DFT results

Within r2SCAN, YCu2Sn2 (P4/nmm, tetragonal) is found to have an atomic volume of 20.3 A^3/atom.

Within r2SCAN, HBO2 (R3) is found to have a theoretical density of 2.46 g/cm^3, an energy relative to the most stable decomposition products of 32 meV per atom and a cohesive energy (E_coh) of 5.53 eV/atom. Experimentally, HBO2 (cubic, P-43n) has a density of 2.487 g/cm³ (single crystal).

SrBi3 (Pm-3m) was studied in r2SCAN, where its ΔE_f equals -0.48 eV/atom.

Cs4HfSiP4 (C2, monoclinic) was studied in r²SCAN+rVV10, where its ΔE_f equals -0.74 eV/atom.

layered LiTiO2 was studied in r²SCAN, for the best-conducting or the mean polarisation, where its energy of the first plasmon for the polarisation of highest conductivity or averaged over polarisations equals 2.13 eV.

MgZr3P4 (Pm-3m, cubic) was studied in r2SCAN, where its ρ_ph(300 K) along the best-conducting direction (r2SCAN) equals 29.97 μΩ cm, its ratio of the largest to the smallest principal resistivity calculated with r2SCAN equals 1, its phonon contribution to the resistivity at 77 K (Ziman formula, r2SCAN meta-GGA) equals 4.67 μΩ cm, its r2SCAN phonon-limited TCR at 300 K equals 0.37 % per K, its electron transport lifetime τ_tr at 300 K (Drude model, r2SCAN) equals 6.7 fs and its Drude plasma frequency calculated with r2SCAN equals 4.92 eV.

SrMgIn8 (P4/m, tetragonal) (wavelength: 633, thickness: 10) was studied in PBEsol, from the optical spectrum, where its plasma frequency ω_p of the free electrons equals 5.84 eV.

Within HSE06, NaSb3O4I2 (P1) is found to have a computed band gap of 2.70 eV.

Within r2SCAN, LiCaFeAs2 (P2/m, monoclinic) is found to have an atomic volume of 20.5 A^3/atom.

Within r2SCAN, C15 UOs2 is found to have a maximum local magnetic moment of 1.90 μ_B, a μ_0M_s of 0.44 T, an abs((N_↑ − N_↓)/(N_↑ + N_↓)) at E_F of 54 % and an energy gain of the FM state over the most stable alternative spin configuration of 36 meV per magnetic atom.

Within r²SCAN+rVV10, Na4BaTe2 (R-3m, rhombohedral) is found to have a magnetic moment of 0.00 μB per atom.

ZnGa2P4 (P21, monoclinic) (temperature: 300, carriers: holes, doping: 19) was studied in r²SCAN's bands with HSE06's correction to the gap (with spin-orbit coupling), where its computed E_g (with SOC) equals 2.08 eV.

Within HSE06, glaserite-type Tl2MoO4 (P-3m1, trigonal) is found to have a computed minimum direct band gap of 4.25 eV.

Within a relaxation time of 10 fs in r²SCAN with spin-orbit coupling, Y2CF2 (R-3m, rhombohedral) (temperature: 600, doping: 20) is found to have a doping-optimized n-type power factor at 600 K for a 10 fs scattering time of 43.6 μW/(cm K²) and a p-type power factor maximised over carrier concentration at 600 K for a 10 fs scattering time of 58.5 μW/(cm K²).

Within r2SCAN, α-TeO2 is found to have a high-frequency dielectric constant of 5.11. As measured, TeO2 (P41212) has an electronic permittivity of 5.38 (alpha, tetragonal paratellurite, single crystal, along c, 300 K, FT-IR reflectance).

Within r2SCAN, Mg5Pd (P4/mmm, tetragonal) is found to have a theoretical density of 3.12 g/cm^3, an energy relative to the most stable decomposition products of 52 meV per atom, a cohesive energy (E_coh) of 2.34 eV/atom and a DOS(E_F) of 0.38 per eV per atom.

Within r²SCAN+rVV10, La4Ge3 (I-43d, cubic) is found to have an atomic volume of 29.1 A^3/atom.

Within r2SCAN, Na6BiTeF (I4mm, tetragonal) is found to have a theoretical density of 3.79 g/cm^3 and a cohesive energy (E_coh) of 2.53 eV/atom.

Nb3AsI6 (P-6, hexagonal) was studied in r²SCAN+rVV10, where its computed minimum direct band gap equals 0.76 eV.

BiZn2VO6 (P-1, triclinic) was studied in r2SCAN, where its ΔE_f equals -1.92 eV/atom.

Y2O2(O2) (C2/m, monoclinic) was studied in HSE06, where its ΔE_f equals -2.97 eV/atom.

Within r²SCAN+rVV10, Cs2HfI6 (P-3m1) is found to have an electron DOS mass of 4.18 m₀, a lightest principal electron mass of 1.63 m₀, a heaviest principal electron mass of 2.93 m₀, a CB to CB+1 separation ΔE at the CBM k-point of 0.16 eV, a density of states effective mass of holes m_dh of 2.36 m₀ and a lowest hole effective mass in any crystal direction of 1.21 m₀.

La2Cu2I (P-6m2) was studied in r2SCAN, where its theoretical density equals 6.38 g/cm^3, its energy relative to the most stable decomposition products equals -63 meV per atom, its cohesive energy (E_coh) equals 4.07 eV/atom and its DOS(E_F) equals 0.62 per eV per atom.

Within r2SCAN, CuPaCl6 (R3) is found to have a theoretical density of 3.90 g/cm^3, an energy relative to the most stable decomposition products of -1 meV per atom and a cohesive energy (E_coh) of 4.00 eV/atom.